Crystal & Symmetry & Functional & Total magnetic moment per atom [μ_B/atom] & experiment \\
\hline
C15 LuFe2 & Fd-3m & DFT (r2SCAN) & 1.24 & saturation moment per atom 0.95 μB (lower end of the range 2.85-3.00 quoted from two earlier measurements) \\
CrMnCoSi & F$\bar{4}$3m, cubic & DFT (r2SCAN) & 0.50 & - \\
SrAgCdF$_6$ & C2, monoclinic & DFT (r2SCAN) & 0.11 & - \\
EuCo2P2 & I4/mmm & DFT (r2SCAN) & 1.63 & - \\